DFT results

Within LDA, bismuth selenobromide (BiSeBr) [#11] (remark: without LO-TO splitting) is found to have a highest phonon wavenumber at q = 0 (without LO–TO splitting) of 186 1/cm. In experiments on BiSeBr (Pnma), the highest zone-centre phonon is 180 cm⁻¹ (film, Raman). wolframite nickel(II) tungstate (-1% biaxial strain in the (001) plane) was studied in HSE06 (remark: not the ground state; without LO-TO splitting), where its highest phonon wavenumber at q = 0 (without LO–TO splitting) equals 924 1/cm. Experimentally, unstrained NiWO4 (P2/c) has a highest zone-centre phonon of 887 cm⁻¹ (powder, Raman scattering).